Calculated properties

Formula  Space group  System  Theory  Remark  Result  experiment
Gd₂SeP  R3̄m, no. 166  (0001) in-plane biaxial strain of +1.5%  DFT (PBEsol)  -  theoretical Eg 0.00 eV  -
Bi₂FeAlO₆  P4/mmm, no. 123  -  DFT (PBE)  -  unit-cell edge length a 5.403 Å; lattice parameter c 3.775 Å; ρ 8.992 g/cm3; nearest-neighbor distance averaged over all atoms 2.053 Å  -
Y₂GeSiO₇  Cm, no. 8  ε_[001] = +1.5%, uniaxial  DFT (r2SCAN)  -  strain energy 1.016 meV atom⁻¹; σ_uniaxial (tensile > 0) 1.783 GPa  -
Ga₂SeS  -  two-dimensional crystal  CHGNet 0.3.0 (machine-learned potential)  -  frequency of the lowest Γ-point optical mode (negative values denote imaginary frequencies) 10.61 cm^-1  -
NaBeSb  P6₃/mmc, no. 194  (0001) in-plane biaxial strain of -2.4%, no out-of-plane cell relaxation  HSE06@PBE  -  theoretical Eg 1.31 eV  -
CdSnO₃  C2/m, no. 12  (100) in-plane biaxial strain of -0.8%  DFT (PBEsol)  -  maximum first-shell O–neighbour separation r_max 2.319 Å; out-of-plane strain normal to (100) 0.657 %  -
AuAg  Fd3̄m, no. 227  -  DFT (r2SCAN)  -  theoretical Eg 0.00 eV  -
hexagonal Na₃Sb  P6₃/mmc, no. 194  (0001) in-plane biaxial strain of -0.75%  hybrid DFT (HSE06)  -  theoretical Eg 1.08 eV  unstrained Na3Sb (α, P63/mmc): band gap = 1.1 eV
Sc₃BiO₆  R3, no. 146  ε_[0001] = +1%, uniaxial  hybrid DFT (HSE06)  -  theoretical smallest direct gap 4.235 eV  -
Sr₂ZrSnO₆  P4/mmm, no. 123  at 8 gigapascals  DFT-LDA  -  volume per atom 12.9 Å³ per atom  -
HfMoCN  P3m1, no. 156  (0001) in-plane biaxial strain of +3%, no out-of-plane cell relaxation  WC  -  density of states within about 0.2 eV of the Fermi energy 0.456 states/eV per atom; average vF 3.704 10⁵ m/s; strain energy 41.61 meV atom⁻¹; half-trace of the in-plane stress tensor (compression negative) 18.64 GPa  -
In2F  P-3m1  -  SevenNet-0 (machine-learned potential)  -  volume per atom 23.8 Å³ per atom  -
hcp Mg  P63/mmc  -  PET-MAD-S 1.6 (machine-learned potential)  -  frequency of the lowest Γ-point optical mode (negative values denote imaginary frequencies) 122.3 cm^-1  -
rock-salt LiCl  -  (110) in-plane biaxial strain of +2.4%, no out-of-plane cell relaxation  DFT (PBEsol)  -  nearest-neighbor distance averaged over all atoms 2.561 Å; smallest first-neighbour distance of lithium 2.561 Å; maximum first-shell Li–neighbour separation r_max 2.591 Å  -
K₂PdBr₄  P4/mmm, no. 123  -  DFT (PBEsol)  -  volume per atom 33.1 Å³ per atom  volume = 33.79 Å³/atom (diffraction)
normal spinel MgGa₂O₄  -  -  PET-OMAD-S (machine-learned potential)  -  volume per atom 10.5 Å³ per atom  -
rutile SnO2  P42/mnm  -0.75% uniaxial strain along [100]  DFT (PBEsol)  without LO-TO splitting  top zone-centre optical mode 739 cm^-1  unstrained SnO2 (P42/mnm): highest zone-centre phonon = 781 cm⁻¹ (Raman)
MgGa2GeN4  Pmm2  -1% biaxial strain in the (001) plane  DFT (PBEsol)  -  strain energy 1.695 meV atom⁻¹; half-trace of the in-plane stress tensor (compression negative) -2.268 GPa  -
Zn₂SSe  P4̄m2, no. 115  (001) in-plane biaxial strain of +0.75%  HSE06@PBE  -  theoretical Eg 2.67 eV  -
Ru2CoSn  P42/mmc  -  DFT (PBE)  doubtful: it includes the strain energy of another functional's geometry  ΔE relative to the Fm3̄m configuration 51.94 meV atom⁻¹  -
SnSiO₄  Cmmm, no. 65  -  rigid-ion Morse (force field)  without LO-TO splitting  top zone-centre optical mode 939 cm^-1  -
BaMnO₃  R3m, no. 160  -  DFT (r2SCAN)  -  hole conductivity effective mass (directional harmonic mean) 2.875 m_e; max. atomic spin moment ms 2.739 μB  BaMnO3 (hexagonal, P63/mmc): ordered moment = 3 μB (for Mn, 1.8 K)
Cu2HgSnS4  I-42m  -  MACE-MPA-0 (machine-learned potential)  -  volume per atom 22.0 Å³ per atom  -
zinc-blende AlN  -  -  PW91  -  theoretical Eg 3.34 eV  band gap = 5.4 eV (zincblende, indirect)
ZnCl2  -  sheet  DFT (PBE)  -  nearest-neighbor distance averaged over all atoms 2.489 Å; thickness excluding van der Waals radii 2.741 Å; unit-cell edge length a 3.600 Å; average nearest-neighbor distance at the 6-coordinate Zn site 2.489 Å  -
BaCdSbF  P4/nmm  -  DFT (PBE)  -  effective mass of electrons 0.18 m_e  -
SnSeS  -  two-dimensional crystal  DFT (PBE)  -  unit-cell edge length a 6.552 Å; b lattice parameter 11.35 Å; nearest-neighbor distance averaged over all atoms 2.642 Å; thickness excluding van der Waals radii 3.239 Å  -
NaNbSeS  P6̄m2, no. 187  ε_[0001] = -1.5%, uniaxial  MACE-MPA-0 (machine-learned potential)  -  volume per atom 19.4 Å³ per atom  -
hexagonal HfRuP  -  (112̄0) in-plane biaxial strain of -2%  DFT (PBEsol)  -  volume per atom 14.3 Å³ per atom  -
GaAl₃O₆  R3, no. 146  +5.4% [112̄0]/[0001] shear strain  PBE0@PBE  -  theoretical Eg 7.34 eV  GaAl3O6 (alloy, R-3c): band gap = 7.88 eV (film, XPS energy-loss onset)
In₃Ga₂AlSb₆  Cm, no. 8  -  DFT (r2SCAN)  -  ρ 5.364 g/cm3; nearest-neighbor distance averaged over all atoms 2.706 Å; unit-cell edge length a 16.66 Å; b lattice parameter 4.474 Å; lattice parameter c 10.72 Å; conventional unit cell angle β 105.9 °  -
Ca₂AlTaO₆  P4/mmm, no. 123  -  DFT (PBE)  doubtful  effective mass of electrons 0.41 m_e  -